Task: estimate the DFT (PBE) result for Al3 As2 Sb1 (P3m1).
Answer: volume 25.7 Å³ per atom

Task: estimate the DFT (PBE) result for L10 NiFe (P4/mmm) (at 9 GPa).
Answer: volume 10.9 Å³ per atom
When NiFe (P4/mmm) at ambient pressure is measured, the volume is 11.49 Å³/atom (diffraction).

Q: What does DFT (PBE) give for Co1 Te2 Zn1 (P3m1) (+1.5% (11-20) biaxial strain)?
A: The volume is 27.5 Å³ per atom.

Q: What does DFT (PBE) give for wurtzite ZnO (P6$_{3}$mc) (-3% (11-20) biaxial strain)?
A: The volume is 12.1 Å³ per atom.
As measured, unstrained ZnO (P63mc) has a volume of 11.90 Å³/atom (293 K, diffraction).